hybrid DFT (HSE06) predicts that KBiTe (P4/nmm, tetragonal) has a calculated band gap E_g of 0.00 eV.
DD-RSH-CAM with spin-orbit coupling gives Cs3LiAg2Te3 (P3m1) a calculated band gap E_g of 2.03 eV.
DFT (r2SCAN) predicts that TiTaC₂ (R3̄m, rhombohedral) has a calculated band gap E_g of 0.00 eV.
hybrid DFT (HSE06) predicts that Cs3TaSe4 (Pnma) has a calculated band gap E_g of 3.31 eV.
hybrid DFT (HSE06) gives Cs₃TlF₆ (P2₁/c, monoclinic) a calculated band gap E_g of 5.69 eV.
hybrid DFT (HSE06) gives CaPbO3 (Pnma) a calculated band gap E_g of 1.71 eV.
DFT (r2SCAN) gives CaYSi₄ (P6/mmm, hexagonal) a calculated band gap E_g of 0.00 eV.
hybrid DFT (HSE06) predicts that Cd3Sb2S4Br4 (C2/m) has a calculated band gap E_g of 2.20 eV.
DFT (r2SCAN) gives WOBr₃ (P4₂/mnm, tetragonal) a calculated band gap E_g of 0.61 eV.
In the lab, BiCdO2I (alloy, I4/mmm) shows a band gap of 2.52 eV (nanostructure, optical absorption edge). rev-vdW-DF2 gives BiCdO₂I (I4mm, tetragonal) a calculated band gap E_g of 1.56 eV.
hybrid DFT (HSE06) predicts that BiCuTe₂ (R3̄m, rhombohedral) has a calculated band gap E_g of 0.00 eV.
hybrid DFT (HSE06) predicts that Mg₂Sn(CN₂)N₂ (P3̄m1, trigonal) has a calculated band gap E_g of 3.95 eV.
hybrid DFT (HSE06) predicts that Tl2CdGeTe4 (I-42m) has a calculated band gap E_g of 0.71 eV.
hybrid DFT (HSE06) predicts that LiInSnTe₄ (I4̄, tetragonal) has a calculated band gap E_g of 1.06 eV.
hybrid DFT (HSE06) predicts that ZnTiN2 (P-4m2) has a calculated band gap E_g of 2.68 eV.
hybrid DFT (HSE06) gives Ba₂CaBr₃Cl₃ (P6̄2m, hexagonal) a calculated band gap E_g of 4.81 eV.
DFT-PBEsol gives ThIrSn (P6̄2m, hexagonal) a calculated band gap E_g of 0.00 eV.
r2SCAN+rVV10 gives Sr₂Lu₅As₅ (I4/mmm, tetragonal) a calculated band gap E_g of 0.00 eV.
In the lab, SrZnO2 (Pnma) shows a band gap of 3.95 eV (nanostructure, optical absorption edge). hybrid DFT (HSE06) gives SrZnO2 (I-42d) a calculated band gap E_g of 3.59 eV.
DFT (r2SCAN) predicts that CaBrO₂(ClO₂) (C2, monoclinic) has a calculated band gap E_g of 2.14 eV.
Experimentally, NaInS2 (R-3m) has a band gap of 2.3 eV. DD-RSH-CAM with spin-orbit coupling predicts that NaInS₂ (R3̄m, rhombohedral) has a calculated band gap E_g of 3.45 eV.
hybrid DFT (HSE06) gives K₂Ge₃O₇ (C2/c, monoclinic) a calculated band gap E_g of 4.36 eV.
hybrid DFT (HSE06) predicts that KSnVO₄ (Cmcm, orthorhombic) has a calculated band gap E_g of 3.06 eV.
hybrid DFT (HSE06) predicts that CsTlCl₂ (Pm, monoclinic) has a calculated band gap E_g of 3.69 eV.
hybrid DFT (HSE06) predicts that tetragonal KN₃ (I4/mcm, tetragonal) has a calculated band gap E_g of 5.53 eV.
hybrid DFT (HSE06) predicts that CdHfF6 (R-3) has a calculated band gap E_g of 7.97 eV.
rev-vdW-DF2 gives RbNbOI₄ (C2, monoclinic) a calculated band gap E_g of 0.67 eV.
hybrid DFT (HSE06) gives CsBi₅Te₈ (C2/m, monoclinic) a calculated band gap E_g of 1.19 eV.
hybrid DFT (HSE06) gives Tl₂FeIF₄ (P4/mmm, tetragonal) a calculated band gap E_g of 1.60 eV.
DFT (r2SCAN) predicts that ReBeGa₂ (I4/mmm, tetragonal) has a calculated band gap E_g of 0.00 eV.
hybrid DFT (HSE06) predicts that BiThO3(IO3) (Pca21) has a calculated band gap E_g of 3.57 eV.
r2SCAN+rVV10 gives ScOCl (R3̄m, rhombohedral) a calculated band gap E_g of 3.96 eV.